Computed values

| crystal | symmetry | system | measured | theory | E_f [eV/atom] |
|---|---|---|---|---|---|
| trigonal SrMg₂Bi₂ | P3̄m1 | - | - | r2SCAN+rVV10 | -0.8 |
| hexagonal ScRuGe | P6̄2m | - | - | r2SCAN+rVV10 | -0.9 |
| anticotunnite Li₂O | - | - | Li2O (fluorite type, Fm-3m): formation enthalpy -142.4 kcal/mol (298 K) | r2SCAN | -1.9 |
| tetragonal YFe₈In₄ | I4/mmm | - | - | r2SCAN | 0.0 |
| ullmannite-type IrSbSe | P213 | - | - | r2SCAN | -0.5 |
| rhombohedral AlB | R3m | - | - | r2SCAN | 0.1 |
| LaPt2Si | Cmcm | - | - | r2SCAN | -1.2 |
| monoclinic RuNbO₄ | C2/m | non-spin-polarized | - | r2SCAN | -2.0 |
| orthorhombic C₆ON₂S₄F | Cmc2₁ | - | - | r2SCAN+rVV10 | 0.0 |
| tetragonal Cr₃P | I4̄ | - | formation enthalpy -184.2 kJ/mol (powder, 298.15 K, Knudsen effusion and DSC) | r2SCAN | -0.3 |
| alpha-Cu₃V₂O₈ | - | - | - | r2SCAN+U | -1.6 |
| orthorhombic Ge₃Se₄ | P2₁2₁2₁ | - | - | r2SCAN+rVV10 | -0.2 |
| orthorhombic Gd₃ReO₇ | Cmcm | - | - | r2SCAN | -3.1 |
| CuV6O15 | P1 | - | - | r2SCAN+U | -2.2 |
| IrIn2 | Fm-3m | - | - | r2SCAN | -0.3 |
| tetragonal Zr₅Te₄ | I4/m | - | - | r2SCAN | -1.0 |
| cubic diamond (C) | - | - | formation enthalpy 1.9 kJ/mol (diamond) | r2SCAN+rVV10 | 0.1 |
| MgRh2Sn | Fm-3m | - | - | r2SCAN | -0.7 |
| orthorhombic Ca₃Sn₂O₇ | Cmc2₁ | - | - | HSE06 | -2.4 |
| cubic Ba₂NiUO₆ | Fm3̄m | - | - | r2SCAN | -2.9 |
| monoclinic As₂Te₃ | - | - | formation enthalpy -37.7 kJ/mol (monoclinic, 298.15 K) | r2SCAN+rVV10 | 0.0 |
| mattagamite (CoTe₂) | - | - | formation enthalpy -19.5 kcal/mol (measured at 603-723 K, corrected to 298 K with estimated heat capacity change, emf cell) | r2SCAN | -0.2 |
| SrCo2O4 | P21/m | - | - | r2SCAN+U | -1.8 |
| tetragonal Zr₄IrGa | I422 | - | - | r2SCAN | -0.6 |